Computed values

compound & space group & case & method & remark & result & experiment \\
\hline
tetragonal Bi$_2$OSe$_2$ & P4/nmm & - & AMSET without the carriers' screening of phonons (r2SCAN's bands fitted to HSE06's, with spin-orbit coupling) & - & p-type carrier mobility at 600 K computed with AMSET 55 cm² V⁻¹ s⁻¹; AMSET-calculated p-type power factor maximized over carrier concentration at 600 K 16.2 μW/(cm K²); thermoelectric power from AMSET for 10¹⁹ holes/cm³ at 600 K 303 uV/K; dimensionless figure of merit at 600 K, optimized over hole concentration, for an assumed phonon thermal conductivity 0.68; AMSET-calculated p-type mobility at 600 K along the axis with the second-highest mobility 82 cm² V⁻¹ s⁻¹; polar optical phonon scattering rate of holes in the pure crystal at 600 K 147.6 per ps & - \\
rhombohedral CsPt$_2$Se$_3$ & R$\bar{3}$m & temperature: 300, mass of: Cs, mass: 39.1 & Boltzmann equation in r2SCAN, with Cs's mass set to 39.1 & - & r2SCAN Boltzmann-transport lattice thermal conductivity κ$_{lat}$ at 300 K, averaged over x, y and z, with the mass of one element artificially changed 3.03 W/(m K); r2SCAN Boltzmann-transport lattice thermal conductivity κ$_l$ along the best-conducting direction at 300 K after mass substitution on one element 4.17 W/(m K); lowest directional κ$_L$ at 300 K (r2SCAN, phonon BTE, mass of one element altered) 0.76 W/(m K); r2SCAN-BTE phonon thermal conductivity anisotropy factor (highest/lowest direction) at 300 K after changing the atomic mass of one element 5.51; isotopically pure average lattice thermal conductivity at 300 K (r2SCAN, BTE, one element's mass changed) 3.09 W/(m K); mean relative phonon linewidth at 300 K (BTE, r2SCAN, one element's mass changed) 1.02 % & - \\
Lu2NS & P63/mmc & - & GGA-PBEsol & - & ω$_{log}$ 24.0 meV; defect-free London length λ$_L$ 54 nm; ξ$_0$ (clean limit) 4621 nm; λ⟨ω²⟩ 374 meV² & - \\
rhombohedral Ti$_5$C$_4$O & R$\bar{3}$m & - & r2SCAN, harmonic & - & r²SCAN maximum phonon frequency ω$_{max}$ 730 cm-1; r2SCAN minimum phonon frequency ω$_{min}$ over cell-doubling modes (< 0 if imaginary) 64 cm-1; first phonon bandgap edge ratio f$_{upper}$/f$_{lower}$ from r2SCAN (1 when no gap exists) 1.138 & - \\
tetragonal ZnBeSe$_2$ & P$\bar{4}$m2 & - & HSE & - & calculated energy band gap 3.50 eV & - \\
tetragonal Zr$_2$Pd$_3$Cu & P4mm & - & r²SCAN & - & magnetic moment per atom 0.00 μB per atom & - \\
Ge3Sb4O12 & I-43d & (110) surface & r²SCAN & - & E$_{vac}$ − E$_{VBM}$ 6.41 eV & - \\
shandite Rh$_3$Sn$_2$S$_2$ & - & - & r2SCAN+rVV10 & the magnetic order is undecided & maximum atomic magnetic moment μ$_{max}$ 0.14 μ_B; volume magnetization μ$_{0M}$ 0.05 T; magnitude of the spin polarisation of the Fermi-level density of states 5 %; energy gain of the FM state over the most stable alternative spin configuration 3 meV per magnetic atom & - \\
tetragonal Mn$_2$Pd$_7$Sn$_3$ & I4/mmm & - & r²SCAN & - & rigidity modulus 32 GPa; elastic modulus (E) 89 GPa & - \\
monoclinic Cu$_2$SiSe$_3$ & Cc & - & an optimally tuned hybrid (PBE-based) & - & optimally tuned α$_{SR}$ 26.4 %; spread of the WF selected for tuning 3.30 Å² & - \\
hexagonal SrZnOTe & P6$_3$mc & - & r²SCAN & - & density ρ 5.25 g cm⁻³; decomposition energy ΔE$_d$ (compound minus competing phases) 12 meV per atom; cohesive energy 3.92 eV per atom & - \\
Sr2CuAs2O8 & C2/m & - & r2SCAN+U & - & MFP above which phonons contribute half of κ$_L$ at 300 K from the Boltzmann transport equation with r²SCAN+U 34.9 nm; 4-phonon to total scattering rate ratio τ$_{4ph}$⁻¹/τ$_{tot}$⁻¹ for heat-carrying modes (phonon BTE, r2SCAN+U, 300 K) 3.0 % & - \\
orthorhombic NiGe(101) surface & Pnma & nonmagnetic calculation & r²SCAN & - & surface energy per unit area 1.50 J/m2 & - \\
trigonal Co$_2$ZrO$_6$ & P$\bar{3}$1m & - & r²SCAN & - & maximum atomic magnetic moment μ$_{max}$ 0.59 μ_B; volume magnetization μ$_{0M}$ 0.26 T; magnitude of the spin polarisation of the Fermi-level density of states 100 %; energy gain of the FM state over the most stable alternative spin configuration 13 meV per magnetic atom & - \\
BaAs2P & C2/m & - & ensemble Monte Carlo (on r2SCAN's valleys corrected by HSE06) & with couplings borrowed from higher states & electron velocity roll-off from the peak field E$_p$ to 2E_p 11 %; peak drift velocity v$_p$ of electrons 0.79 10⁷ cm/s; field required for 90% of maximum electron velocity 31 kV/cm; MC-simulated electron mobility μ$_n$ along the applied field 260 cm² V⁻¹ s⁻¹; average carrier energy for electrons under a 100 kV/cm applied field 0.398 eV; average electron velocity over the first 50 nm at 100 kV/cm 1.49 10⁷ cm/s & - \\
orthorhombic ZnSnAsP & I2$_1$2$_1$2$_1$ & - & Boltzmann equation in r2SCAN+rVV10 & - & proportion of κ$_L$ due to wave-like phonon tunnelling at 300 K (Boltzmann equation, r2SCAN) 0.38 %; κ$_{ph}$ anisotropy ratio (max/min, 300 K, r2SCAN-BTE) 1.11; worst-direction phonon thermal conductivity k$_{ph}$ at 300 K (Boltzmann transport, r2SCAN) 23.29 W/(m K); r2SCAN BTE mode-averaged phonon linewidth normalized by frequency at 300 K 0.88 %; isotropically averaged lattice contribution to the thermal conductivity at 300 K (vdW-corrected r2SCAN) 24.5 W/(m K) & ZnSnAsP (alloy, I-42d): thermal conductivity = 2.3 W/(m K) (300 K, flash thermal diffusivity) \\